First-principles data

Calculations on rhombohedral Be2Hg2Se3Te (R3m) with DFT-HSE06 yield a calculated smallest direct gap of 0.204 eV.
With DFT (LDA), we obtain for half-Heusler NbIrGe a calculated smallest direct gap of 1.078 eV.
Calculations on Sb4S3SeTe2 (R3m) (+5.4% shear strain between [11-20] and [1-100]) with rev-vdW-DF2 (remark: doubtful: the gap is so narrow that the bands may be crossed or inverted) yield a calculated smallest direct gap of 0.208 eV.
Calculations on tetragonal Ca4AsSeSCl (I-4m2) (uniaxial [100] strain of +1%) with B3LYP yield a calculated smallest direct gap of 2.669 eV.
With HSEsol, we obtain for rhombohedral Na2PtI6 (R-3) (uniaxial [11-20] strain of +1.5%) a calculated smallest direct gap of 1.983 eV.
With DFT-HSE06, we obtain for tetragonal MgP2 (I4122) (in the MgAs2 lattice) a calculated smallest direct gap of 1.771 eV.
With mBJ, we obtain for tetragonal Rb5AuI4 (I4/mmm) ((001) plane strained biaxially by +1.5%, remaining dimensions unchanged) a calculated smallest direct gap of 3.530 eV.
Calculations on tetragonal MgTl2SiSe4 (I-42m) ((001)-plane biaxial strain: +1%) with DFT-PBEsol yield a calculated smallest direct gap of 0.526 eV.
With DFT-HSE06, we obtain for RbK2LaBr6 (R3) (+1% biaxial strain in the (0001) plane) a calculated smallest direct gap of 5.739 eV.
With r2SCAN+rVV10, we obtain for orthorhombic SiTe (Cmc21) a calculated smallest direct gap of 0.708 eV.
Calculations on tetragonal BeCd2S2Se (I-4m2) with DFT-HSE06 yield a calculated smallest direct gap of 2.310 eV.
With DFT-HSE06, we obtain for rhombohedral HfSi5C6 (R3) ((0001)-plane biaxial strain: +1.5%) a calculated smallest direct gap of 3.030 eV.
Calculations on Cd5SSe4 (R3m) with HISS yield a calculated smallest direct gap of 1.938 eV and a hole mass (harmonic mean over directions) of 0.331 m_e.
Calculations on cubic perovskite KTaO3 (+1.2% shear deformation between [001] and [110]) with SCAN yield a calculated smallest direct gap of 3.146 eV. In the lab, unstrained KTaO3 (Pm-3m) shows a smallest direct gap of 4.15 eV (295 K, spectroscopic ellipsometry).
With PBEsol+U, we obtain for cubic Mg6TiO8 (Fm-3m) a calculated smallest direct gap of 4.166 eV.
With DFT-HSE06, we obtain for tetragonal HfTiGe2O8 (I-4) (in the HfZrGe2O8 lattice) a calculated smallest direct gap of 4.171 eV.